Calculated properties

With PBE+D3(BJ), we obtain for In2SbAs (P-4m2) an atomic volume of 32.1 Å³/atom. Calculations on AlGaO₃ (R3c) with MACE-MPA-0 (machine-learned potential) yield an atomic volume of 9.3 Å³/atom. With PET-OMAD-S (machine-learned potential), we obtain for LiAg₃ (Fm-3m) an atomic volume of 16.1 Å³/atom. With optB88-vdW, we obtain for In₂B₃AlAs₆ (Cm) an atomic volume of 20.4 Å³/atom. With MACE-MPA-0 (machine-learned potential), we obtain for Ba₂AlTaO₆ (barium aluminum tantalate) (Fm-3m) an atomic volume of 13.0 Å³/atom. Calculations on ordered Ga₀.₅Al₀.₅As₀.₅Sb₀.₅ (P3m1) with GGA-PBE yield an atomic volume of 26.8 Å³/atom. With r2SCAN+rVV10, we obtain for ZrTi5N6 (C2/m) an atomic volume of 9.9 Å³/atom. With r²SCAN, we obtain for ordered Si₀.₅Sn₀.₂₅Ge₀.₂₅ (P-4m2) an atomic volume of 24.2 Å³/atom. With PET-OMat-S (machine-learned potential), we obtain for InAlN2 (P3m1) an atomic volume of 13.2 Å³/atom. Calculations on Pb₃Se₂Te (C2/m) with PET-MAD-S 1.6 (machine-learned potential) yield an atomic volume of 31.5 Å³/atom. With MACE-MPA-0+D3(BJ) (machine-learned potential), we obtain for ZrSi2O6 (C222) an atomic volume of 17.3 Å³/atom. Calculations on ordered Cd₀.₂₅Mg₀.₇₅S₀.₇₅Se₀.₂₅ (R3m) with WC yield an atomic volume of 24.3 Å³/atom. Calculations on CuAu-ordered GaAs₀.₅P₀.₅ (P-4m2) with PBE+D3 yield an atomic volume of 22.2 Å³/atom. Calculations on Ca2Pb3Sb3 (P-4m2) with GGA-PBE yield an atomic volume of 29.4 Å³/atom. With LDA, we obtain for PbSnSeTe (R3m) an atomic volume of 28.7 Å³/atom. With GGA-PBE, we obtain for Sn₂Si₂GeC₃ (Fmm2) an atomic volume of 15.7 Å³/atom. With GGA-PBEsol, we obtain for ordered Ba₀.₅Ca₀.₅F₂ (R-3m) an atomic volume of 16.4 Å³/atom. With GGA-PBEsol, we obtain for 4H-germanium an atomic volume of 22.8 Å³/atom. In the lab, Ge (Fd-3m) shows a volume of 22.64 Å³/atom (298 K, diffraction). Calculations on ordered Ta₀.₅Nb₁.₅Se₈I (I222) with GGA-PBEsol yield an atomic volume of 25.8 Å³/atom. With GGA-PBEsol, we obtain for ScCu₂InO₄ (C2/m) an atomic volume of 13.2 Å³/atom. With PBE+D3(BJ), we obtain for Ta₂Se₃S₂ (C2/m) an atomic volume of 21.7 Å³/atom. With SevenNet-l3i5 (machine-learned potential), we obtain for CsGaS₂-mC16 an atomic volume of 33.1 Å³/atom. When CsGaS2 (C2/c) is measured, the volume is 30.83 Å³/atom (diffraction). With GGA-PBE, we obtain for CaAl₂Ge₂ (P-3m1) an atomic volume of 22.1 Å³/atom. As measured, CaAl2Ge2 (P-3m1) has a volume of 21.68 Å³/atom (293 K, diffraction). With LDA, we obtain for r-BN (R3m) an atomic volume of 8.6 Å³/atom. As measured, BN (F-43m) has a volume of 5.91 Å³/atom (diffraction). With GGA-PBE, we obtain for Ni2RuAl3 (P-3m1) an atomic volume of 12.6 Å³/atom. Calculations on YNiPt4 (Cmmm) with LDA yield an atomic volume of 16.4 Å³/atom. With PET-MAD-S 1.6 (machine-learned potential), we obtain for rock-salt thorium mononitride an atomic volume of 16.8 Å³/atom. Experimentally, ThN (Fm-3m) has a volume of 17.07 Å³/atom (diffraction). With LDA, we obtain for Hf₄CN₃ (Pm-3m) an atomic volume of 11.3 Å³/atom. With GGA-PBEsol, we obtain for ω-Zr (P6/mmm) an atomic volume of 22.1 Å³/atom. Experimentally, Zr (Im-3m) has a volume of 23.72 Å³/atom (diffraction). With PBE+D3(BJ), we obtain for NbWMo2S8 (Pmm2) an atomic volume of 17.5 Å³/atom. Calculations on Ti2Ni2GePt (Pmn21) with SevenNet-l3i5 (machine-learned potential) (remark: doubtful: it relaxed to a cell whose proportions differ from the given one's by over 8%) yield an atomic volume of 14.3 Å³/atom. Calculations on LiAg₂NbS₄ (P-42m) with GGA-PBEsol yield an atomic volume of 26.2 Å³/atom.